scheelite-type NaReO4, nitrogen on the oxygen site (N(O)), dopant: N, 6.25% by r²SCAN (remark: doubtful) => largest local magnetic moment (spin contribution) 0.523 Bohr magnetons
HfVO4 [Pmn21] by r²SCAN => largest local magnetic moment (spin contribution) 1.053 Bohr magnetons
rhombohedral CuCrAsBr [No. 160] by GGA-PBE => largest local magnetic moment (spin contribution) 2.872 Bohr magnetons
Pd3Ru [P63/mmc], neutral B interstitial, 24-atom cell by GGA-PBEsol (remark: doubtful: differences from other cells or methods may come from unequal k-meshes, smearings or other settings) => largest local magnetic moment (spin contribution) 0.724 Bohr magnetons
VCrBr3Cl3, two-dimensional crystal by MS2 => largest local magnetic moment (spin contribution) 2.714 Bohr magnetons
hexagonal Tl2VCS(11-20) slab [No. 187], 6.8 Å thick film by r2SCAN+rVV10 (remark: doubtful) => largest local magnetic moment (spin contribution) 1.194 Bohr magnetons
CoNiZrTiO6 [R3] by DFT-LDA => largest local magnetic moment (spin contribution) 2.517 Bohr magnetons
orthorhombic NiAl2O4 [No. 70] by r²SCAN => largest local magnetic moment (spin contribution) 1.583 Bohr magnetons
MnAl2O4 [I41/amd] by r2SCAN+rVV10 => largest local magnetic moment (spin contribution) 3.930 Bohr magnetons; vs experimental value: MnAl2O4 (spinel, Fd-3m): ordered moment 3.7 μB (for Mn, neutron diffraction)
trigonal RbFeMo2O8 [No. 164] by PBEsol+U => largest local magnetic moment (spin contribution) 4.087 Bohr magnetons; vs experimental value: RbFeMo2O8 (P-3): ordered moment 3.9 μB (for Fe, 2 K, neutron diffraction)
InCrFe2O4Cl4, sheet by HSE03 (remark: not the ground state) => largest local magnetic moment (spin contribution) 3.975 Bohr magnetons
monoclinic Zn17GaSe3S6Te9 [No. 8] by GGA-PBEsol (remark: doubtful) => largest local magnetic moment (spin contribution) 0.048 Bohr magnetons
CuZn2As2O8 [P-1], (001) surface, 12.6 Å film by GGA-PBEsol => largest local magnetic moment (spin contribution) 0.602 Bohr magnetons
monoclinic YCo2Au2As2 [No. 6] by AM05 (remark: doubtful) => largest local magnetic moment (spin contribution) 0.023 Bohr magnetons
rhombohedral Li2CdMn3O8 [No. 166], neutral vacancy on the manganese sublattice (V(Mn)), supercell size: 28 atoms by GGA-PBE => largest local magnetic moment (spin contribution) 2.471 Bohr magnetons
orthorhombic ordered V2CoNiSi1.5Ge0.5 [No. 42] by r²SCAN => largest local magnetic moment (spin contribution) 0.787 Bohr magnetons